Formula, Space group, System, Functional, Remark, Result, expt.
C4H5IN2O, P-1, -3% biaxial strain parallel to (010), r2SCAN+D3(BJ), -, V/N 11.4 A^3/atom, "unstrained C4H5IN2O (P-1): volume = 12.42 Å³/atom (296 K, diffraction)"
Cs3RbSe2, I-42d, -, SevenNet-0+D3(BJ) (machine-learned potential), -, ΔE_f -1.11 eV/atom, -
AgCu2AlTe4, I-42m, -, r2SCAN+rVV10, -, ΔE_f -0.19 eV/atom, -
Ti5Co4Al, P4/mmm, -1% biaxial strain in the (110) plane, GGA-PBEsol, -, V/N 13.2 A^3/atom, -
K3RbCdP2, R3m, -, r²SCAN, -, average electron effective mass 0.29 mₑ, -
BaZnSb2, P4/nmm, -, GGA-PBEsol, -, V/N 28.9 A^3/atom, -
CaPbCu4O6, Pmm2, -, MACE-MPA-0 (machine-learned potential), -, Voigt–Reuss–Hill shear modulus 24.38 GPa; isotropic Young's modulus in the Voigt–Reuss–Hill (VRH) scheme 63.87 GPa; Hill-averaged Poisson ratio 0.310; longitudinal sound velocity v_l (polycrystalline) 3.827 km/s; polycrystalline shear wave velocity 2.009 km/s; elastic-constant Debye temperature T_D 279.7 K, -
CH8N4O4S, P-1, at p = 1 GPa, r2SCAN+D3(BJ), -, lattice parameter a 5.847 Å; unit-cell parameter b 7.319 Å; cell length c 7.507 Å; crystal density 1.962 g/cc; average nearest-neighbor distance 1.172 Å; smallest first-neighbour distance of hydrogen 1.012 Å, -
Au2InSn, Cm, -, GGA-PBEsol, -, density of states within about 0.4 eV of the Fermi energy 0.391 states/eV per atom, -
UCo2Si2, Fmmm, +3% biaxial strain parallel to (001), LDA, -, density of states within about 0.4 eV of the Fermi energy 1.719 states/eV per atom; near-E_F spin polarization 5.46 %; maximum local spin moment 1.151 Bohr magnetons, -
RbKNaSb, P63mc, -, SOGGA, -, harmonic mean of the directional hole effective masses 0.668 mₑ; Voigt–Reuss–Hill shear modulus 9.13 GPa; isotropic Young's modulus in the Voigt–Reuss–Hill (VRH) scheme 22.66 GPa; elastic tensor component C11 30.43 GPa; elastic tensor component C12 9.39 GPa, -
In4Al2NAs5, P3m1, -1% biaxial strain parallel to (0001), r²SCAN, -, V/N 23.9 A^3/atom, -
BaGe5, P6/mmm, -, WC, -, computed energy band gap 0.00 eV, -
La4PbAsTe2, P2/m, -, LDA, -, computed energy band gap 0.00 eV, -
Sb4TeSe3Br4, P3m1, -, r2SCAN+D3(BJ), -, ΔE_f -0.53 eV/atom, -
TaNb6, I4/mmm, +1.6% biaxial strain parallel to (001), HSE, -, mean biaxial stress (tension positive) 3.431 GPa, -
SnSi5Ge6, C222, -, GGA-PBEsol, -, V/N 22.5 A^3/atom, -
BaLuCuTe3, Cmcm, -, r²SCAN, -, V/N 30.8 A^3/atom, -
Sr2Pd4As3, I-4m2, at 4 GPa, r²SCAN, -, ΔV/V_0 -3.850 %, -
Hg4Te2SSe, Cm, -, WC, doubtful: it includes the strain energy of another functional's geometry, ΔE_f -0.16 eV/atom, -
Sc5TiZn6, Immm, -, r²SCAN, -, longitudinal sound velocity v_l (polycrystalline) 5.347 km/s; polycrystalline shear wave velocity 3.010 km/s; elastic-constant Debye temperature T_D 380.7 K, -
Ag2Sb2SeS5, Cm, at p = 3 GPa, MACE-MPA-0 (machine-learned potential), -, V/N 23.6 A^3/atom, -
FrKGaAgCl6, F-43m, -, TM, -, ΔE_f -1.45 eV/atom, -
RhPdAs, P-62m, -1% uniaxial strain parallel to [0001], PET-OMAD-S (machine-learned potential), -, strain energy 0.456 meV per atom; stress along the uniaxial loading direction (positive for tension) -0.986 GPa, -
cubic Cu3N, -, +1.6% biaxial strain parallel to (110), GGA-PBEsol, -, computed energy band gap 0.00 eV, unstrained Cu3N (Pm-3m): band gap = 1.75 eV
CuAgB2S4, I-4, -, GGA-PBEsol, -, ΔE_f -0.33 eV/atom, -
MgCd3Se4, C2/m, "uniaxially strained by +3% along [100], zero transverse strain", CHGNet 0.3.0 (machine-learned potential), -, strain energy 5.517 meV per atom; stress along the uniaxial loading direction (positive for tension) 2.483 GPa, -
CaAuAs, I41md, -, r2SCAN+D3(BJ), doubtful: it includes the strain energy of another functional's geometry, E − E(P-6m2) 43.23 meV per atom, -
SrAu2Zn2, P4/nmm, -, MACE-MPA-0 (machine-learned potential), -, elastic tensor component C44 18.11 GPa; Hill-averaged Poisson ratio 0.397; longitudinal sound velocity v_l (polycrystalline) 2.817 km/s; polycrystalline shear wave velocity 1.163 km/s; elastic-constant Debye temperature T_D 139.7 K, -
CdSr2O3, C2/m, -, HSE, -, ΔE_f -2.17 eV/atom, -
LaGaO3, Pm-3m, -, BLYP, -, V/N 12.5 A^3/atom, LaGaO3 (Pnma): volume = 11.74 Å³/atom (diffraction)
B20 NiSi, P213, +1.5% shear strain between [001] and [110], OFR2, -, computed energy band gap 0.00 eV, "unstrained NiSi (Pnma): band gap = 0 eV (a metal, no gap)"